Mo2Nb2CN3 (P3m1), on the lattice of Mo2Ru2CN3
functional: PBE
mean nearest-neighbour distance: 2.191 angstrom
average nearest-neighbor distance at the 3-coordinate Nb site: 2.208 angstrom

Hf2SnS3Se3, sheet
functional: r2SCAN
mh* (harmonic average over directions): 0.263 m₀

Pt3RhAl4 (R3)
functional: MACE-MPA-0 (machine-learned potential)
volume: 14.5 A^3/atom

SnSi2O6 (C222), at 5 GPa
functional: PBE0@PBE
calculated Eg^dir: 5.898 eV

monoclinic NaOH (P21/m), uniaxial strain ε = +1.6% along [001]
functional: GW (G0W0@PBE)
calculated Eg^dir: 5.613 eV

SiO2 (P6222)
functional: PET-OMAD-S+D3(BJ) (machine-learned potential)
volume: 13.7 A^3/atom
experiment: volume = 13.23 Å³/atom (diffraction)

MgZn4S4Se (R3m), uniaxial strain ε = -0.75% along [1-100]
functional: LDA
electron effective mass: 0.17 m₀

Co4SiGe3 (Pm)
functional: PBEsol
density of states N(E) averaged over approximately EF ± 0.2 eV: 0.775 states/eV per atom

MnSnNP (P3m1), -0.5% uniaxial strain along [1-100]
functional: MACE-MPA-0 (machine-learned potential)
strain energy Es: 0.058 meV/atom
uniaxial stress (+ tensile, − compressive): -0.238 GPa

LaYAl2O6 (R32), +1% isotropic strain within the (0001) plane
functional: HSE06@PBE
calculated band gap Eg: 6.70 eV

LuGaO3 (P3m1), -1.2% isotropic strain within the (0001) plane
functional: RPBE+D3
strain energy Es: 3.398 meV/atom
average in-plane stress (σxx + σyy)/2 (tensile > 0): -3.507 GPa

KYAg10 (P6/mmm), +0.8% uniaxial strain along [1-100]
functional: PET-OMAD-S (machine-learned potential)
strain energy Es: 0.315 meV/atom
uniaxial stress (+ tensile, − compressive): 0.636 GPa

half-Heusler DyPtBi, +1% isotropic strain within the (001) plane
functional: PBE
remark: doubtful: the cells may be in different spin or electronic states, so their differences needn't come from the stated change
relative change in the (001) interplanar spacing: -0.886 %

Janus SnSSe (P3m1), +0.5% isotropic strain within the (0001) plane
functional: GW (G0W0@PBE)
calculated band gap Eg: 1.23 eV
experiment: SnSSe (alloy, P-3m1): band gap = 1.59 eV (nanostructure, diffuse reflectance)

In4AlGa3N7As (Pm)
functional: PET-MAD-S 1.6 (machine-learned potential)
volume: 14.4 A^3/atom

GeSSe, sheet, on the lattice of PtSSe
functional: HSE03
remark: doubtful
CBM depth below vacuum: 5.93 eV